With hybrid DFT (HSE06), we obtain for trigonal B3P2Sb in P3m1 (biaxial ε∥ = -1%, (0001) plane) a volume of 13 Å³ per atom.

Calculations on LiBF4 in Cmcm with DFT (LDA) (remark: doubtful: it relaxed to a cell whose proportions differ from the given one's by over 8%) yield a volume of 9 Å³ per atom. Measurements on LiBF4 (P3121) find a volume of 12.67 Å³/atom (200 K, diffraction).

With hybrid DFT (HSE06), we obtain for monoclinic In2HgTe3Se in Cm a volume of 35 Å³ per atom.

With DFT (r2SCAN), we obtain for trigonal PbSn2Si in P3m1 (pressurized to 4.5 GPa) a volume of 30 Å³ per atom.

Calculations on tetragonal Ag2PdLiZr8 in I4/mmm with PET-OMat-S (machine-learned potential) yield a volume of 21 Å³ per atom.

With BLYP, we obtain for ScAlN2 in Pmmn (+1.5% uniaxial strain along [100]) a volume of 10 Å³ per atom.

Calculations on monoclinic Sn2ZnC3N6 in C2/m (pressurized to 16 GPa) with rev-vdW-DF2 yield a volume of 12 Å³ per atom.

With PET-MAD-S 1.6 (machine-learned potential), we obtain for thortveitite-type lutetium pyrosilicate a volume of 13 Å³ per atom. Experiment gives it a volume of 12.51 Å³/atom (293 K, diffraction).

With r2SCAN-L, we obtain for orthorhombic Al2BAs2Sb in Imm2 a volume of 21 Å³ per atom.

Calculations on hexagonal Pt5W in P-62m (pressurized to 4.5 GPa) with r2SCAN+SOC yield a volume of 15 Å³ per atom.

Calculations on VNb in Imma with DFT (PBEsol) yield a volume of 15 Å³ per atom.

Calculations on hexagonal ordered Ta2CSi0.5Ge0.5 in P-6m2 with PET-OMat-S (machine-learned potential) yield a volume of 14 Å³ per atom.